DD-PBE0 run on triclinic C₁₂H₁₀Cl₂ZnN₂O₄ (P1̄), [100] axis strained uniaxially by -1.5% finished: calculated minimum direct band gap = 5.510 eV
DD-r2SCANH run on monoclinic C₆F₄Br₂ (P2₁/c) finished: calculated minimum direct band gap = 6.238 eV
HSE run on tetragonal AgCuHgSnTe₄ (I4̄), +3% strain along the [100] axis, no transverse cell relaxation finished: calculated minimum direct band gap = 0.158 eV
DFT-LDA run on C8H6BrN3O2 (P-1) finished: calculated minimum direct band gap = 2.938 eV
RS-DDH run on monoclinic Cs₂MgI₄ (P2₁/m) finished: calculated minimum direct band gap = 5.748 eV
rVV10 run on triclinic C₆H₄ClN₃ (P1̄), at 1 gigapascals finished: calculated minimum direct band gap = 2.675 eV
EV93 run on Rb2Cu2STe (Amm2), +3% uniaxial strain along [010], other dimensions held finished: calculated minimum direct band gap = 1.737 eV
rev-vdW-DF2 run on bismuthinite (Bi2S3) (Pnma) finished: calculated minimum direct band gap = 1.277 eV [lab value: Bi2S3 (Pnma): smallest direct gap 1.7 eV (electrodeposited film)]
DFT-LDA run on monoclinic C₄H₄O₂ (P2₁), (001)-plane biaxial strain: +3%, cell clamped out of plane finished: calculated minimum direct band gap = 3.543 eV
HSE run on monoclinic BaCdTiSe₄ (P2₁/m), -1% (100) biaxial strain finished: calculated minimum direct band gap = 2.521 eV
vdW-DF3-opt2 run on triclinic C₁₅Bi₂O₁₅W₃ (P1̄), at 1.5 gigapascals (remark: doubtful: the cell isn't fully relaxed) finished: calculated minimum direct band gap = 1.954 eV
DD-r2SCANH run on triclinic C₃₈H₄₀Cl₆N₆O₂S₂ (P1̄), at 1 gigapascals finished: calculated minimum direct band gap = 1.157 eV
GW (G0W0@PBE) run on hexagonal Li₃N (P6/mmm), +1% (0001) biaxial strain finished: calculated minimum direct band gap = 1.981 eV
GGA-PBEsol run on tetragonal BaSrCa₄P₂As₂ (I4mm) finished: calculated minimum direct band gap = 1.766 eV
HSE run on trigonal SrPbZn₂O₂S₂ (P3m1), [112̄0] axis strained uniaxially by +2.4% finished: calculated minimum direct band gap = 3.318 eV, median of the energy distribution of optical transitions = 6.990 eV
HSE run on YTaN2O (P21/c) finished: calculated minimum direct band gap = 3.003 eV [lab value: YTaN2O (alloy, Pnma): band gap 2.1 eV (diffuse reflectance)]
revTPSS run on trigonal Ba₂Al₃InO₈ (P3) finished: calculated minimum direct band gap = 3.285 eV
DFT-LDA run on delafossite CuAlO₂ (R3̄m), [0001] axis strained uniaxially by -1% finished: calculated minimum direct band gap = 2.594 eV
GW (G0W0@r2SCAN) run on orthorhombic CS₂ (Cmce), at 2 gigapascals finished: calculated minimum direct band gap = 4.924 eV
mBJ run on Ba2HgMoO6 (I4/m) finished: calculated minimum direct band gap = 2.858 eV
PBE0 run on SnPt3S8 (C2/m), +2.4% biaxial strain in the (100) plane finished: calculated minimum direct band gap = 2.272 eV
r²SCAN run on cubic CsBaHgBi (F4̄3m), at the lattice parameters of RbBaHgBi finished: calculated minimum direct band gap = 1.213 eV
HSE run on ZnSn3O4 (P4mm) finished: calculated minimum direct band gap = 1.774 eV
GGA-PBEsol run on NiAs-type BaO, -1% (101̄0) biaxial strain finished: calculated minimum direct band gap = 2.338 eV [lab value: unstrained BaO (NaCl type, Fm-3m): smallest direct gap 3.98 eV (single crystal, 2 K, direct gap at X point)]
rev-vdW-DF2 run on Ti3PtS8 (R-3m), +4.5% biaxial strain in the (0001) plane (remark: doubtful: the gap is so narrow that the bands may be crossed or inverted) finished: calculated minimum direct band gap = 0.132 eV
HSE run on monoclinic Ag₄ScGaB₂S₈ (C2) finished: calculated minimum direct band gap = 3.052 eV
GGA-PBEsol run on monoclinic MgZnSn₂P₄O₁₆ (C2/m), (001)-plane biaxial strain: +3%, cell clamped out of plane finished: calculated minimum direct band gap = 2.599 eV
DD-RSH-CAM run on rhombohedral BaPbScNbO₆ (R3) finished: calculated minimum direct band gap = 4.983 eV
r2SCAN0 run on tetragonal AgAlSe₂ (P4₂/m) finished: calculated minimum direct band gap = 4.582 eV [lab value: AgAlSe2 (I-42d): band gap 2.55 eV]
HSE run on rhombohedral Ca₄P₂HBr (R3̄m) finished: calculated minimum direct band gap = 2.562 eV, hole conductivity effective mass (directional harmonic mean) = 0.815 mₑ
HSE12 run on orthorhombic BaPbAl₄Se₄Te₄ (C222), at the lattice parameters of BaCaAl₄Se₄Te₄ finished: calculated minimum direct band gap = 3.037 eV, median of the energy distribution of optical transitions = 5.703 eV
AM05 run on Ba2NCl (R-3m) finished: calculated minimum direct band gap = 1.065 eV